Computed values

Formula	Symmetry	System	Functional	Remark	Result	experiment
CrTi2N3	C2/m	-	r²SCAN	-	ΔH_f -1.5 eV per atom	-
rhombohedral MnCo4Al5	R-3m	species: O2	r²SCAN	-	energy release (−ΔE) on reactive uptake of O2 10.29 eV per molecule; first-step gravimetric O2 capacity 5.6 %	-
orthorhombic LaBiIn2S6	Pmn2_1	-	r2SCAN+rVV10	-	density ρ 5.36 g/cm³; decomposition energy ΔE_d (compound minus competing phases) 36 meV atom⁻¹; cohesive energy E_c 4.16 eV per atom	-
tetragonal Cs2MgGeTe2Se2	P-42_1m	-	HSEsol	-	magnetic moment per atom 0.0 μB per atom	-
monoclinic K2Ba5Nb8O26	C2/m	-	r²SCAN	-	area-averaged γ of the equilibrium crystal shape (ECS) 0.27 J m⁻²; Wulff area fraction of the main facet family 81 %; flatness of the equilibrium crystal shape 7.29; particle elongation (Gibbs–Wulff construction) 1.04; formation energy at a particle size of 5 nm -2.963 eV per atom	-
trigonal ScZrTe2	P-3m1	-	r²SCAN	the magnetic order is undecided	maximum on-site magnetic moment 0.20 μB; magnetisation μ_0M 0.00 T; Fermi-level spin polarization magnitude 0.00 %; energy by which FM order is favored over the best competing order -1 meV per magnetic atom	-
Rh5Ge3	P63/mcm	(10-10) surface	r²SCAN	-	E_surf 1.5 J m⁻²	-
orthorhombic NdCu3Ni4O12	Immm	(011) facet	r²SCAN	-	E_surf 0.6 J m⁻²	-
tetragonal CdIn2SiP4	I-42m	(102) facet	r2SCAN+rVV10	-	ionization potential (IP) 5.6 eV	-
tetragonal Li6Rh4Pt8Ge3Si3	P4/mmm	-	r2SCAN+rVV10	-	calculated energy band gap 0.0 eV	-
BeGa2GeN4	Pmn21	(110) surface	r²SCAN	-	ionization potential (IP) 6.2 eV	-
triclinic CaYSi2Te6	P-1	-	r2SCAN+rVV10	-	compression modulus 36 GPa	-
orthorhombic MnIr3Ga2	Immm	(100) facet	r²SCAN	-	E_surf 1.9 J m⁻²	-
cubic Rb2Se	-	(111) facet	r2SCAN+rVV10	-	E_surf 0.2 J m⁻²	-
MgPd5Si	P4/mmm	(001) surface	RPBE	-	E_ad of H using RPBE -0.26 eV	-
monoclinic BaMg2ZnGa2Ge2O10F2	C2	carriers: electrons	HSE06	-	minimum direct CB1–CB2 splitting near the CBM (HSE06, up to 5 eV) 1.46 eV	-
orthorhombic HfZn	Cmcm	-	PBEsol	-	compression modulus 123 GPa	-
ZnSc2Se4	Fd-3m	(100) surface	r²SCAN	-	E_surf 0.5 J m⁻²	-
tetragonal NaYS4	P4/nbm	(001) facet, atoms: as cut, against: TiO2	r2SCAN+rVV10	-	semi-local DFT ionization potential (IP) 1.24 eV; EA (semi-local DFT) 0.00 eV; barrier for electrons from rutile TiO2 without a hybrid 5.34 eV; barrier for holes from rutile TiO2 without a hybrid -6.31 eV; limiting barrier from rutile TiO2 without a hybrid -6.31 eV	-
Th3As4	I-43d	-	HSE06	-	calculated smallest direct gap 0.74 eV	band gap = 0.43 eV (experimental value quoted from the Gmelin handbook)
orthorhombic InSe	Pnnm	carriers: holes	HSE06	-	smallest eigenvalue of the HSE06 hole effective mass tensor 0.34 m_0; maximum effective mass of holes over all directions with the HSE06 hybrid functional 0.98 m_0; assured hole density-of-states effective mass (HSE06) 0.99 m_0; hole Fermi surface complexity factor (HSE06) 2.3; assured HSE06 complexity factor for holes 2.3; HSE06 minimum direct VB1–VB2 splitting near the VBM 0.55 eV	-
hexagonal ErScNi	P-62m	(10-10) facet, NSP calculation	r²SCAN	-	vacuum work function 2.7 eV	-
hexagonal Ta9S16	P6_3mc	-	r2SCAN+rVV10	-	ΔH_f -1.2 eV per atom	-
tetragonal Ba3Pb2O3	I4/mmm	(001) facet	r²SCAN	on the BaO side of (001), next to Ba and O	dissociative adsorption barrier of gas-phase H2 (r2SCAN) 0.07 eV; r²SCAN barrier height ΔE‡ for dissociating adsorbed H2 0.16 eV; E_TS for H2 dissociation in r2SCAN 0.07 eV; E_ads(dissociated H2, adjacent fragments, r2SCAN) -0.01 eV	-
tetragonal Ag4MoO5	I-4	-	r2SCAN+U	-	compression modulus 37 GPa	-
tetragonal ScTiPd2Sn2	P-4m2	neutral Va(Ti)	LDA	-	net moment change per monovacancy (ΔM_vac) 0.00 μB	-
monoclinic (SF6)(F2)	C2/m	(010) facet	r2SCAN+rVV10	-	E_surf 0.1 J m⁻²	-
tetragonal NaYOs3Si3	P4/nmm	-	r²SCAN	-	calculated energy band gap 0.0 eV	-
orthorhombic SnVO4	Cmmm	(100) facet	r2SCAN+rVV10	-	E_surf 1.1 J m⁻²	-
orthorhombic Ag2Nb2WO8F2	Aem2	-	r2SCAN+rVV10	-	magnetic moment per atom 0.0 μB per atom	-
trigonal ZnH(OH)	P3m1	-	r2SCAN+rVV10	-	density ρ 3.50 g/cm³; decomposition energy ΔE_d (compound minus competing phases) 91 meV atom⁻¹; cohesive energy E_c 3.04 eV per atom	-
rhombohedral LiMoO2	R-3m	-	r2SCAN+U	-	magnetic moment per atom 0.0 μB per atom	-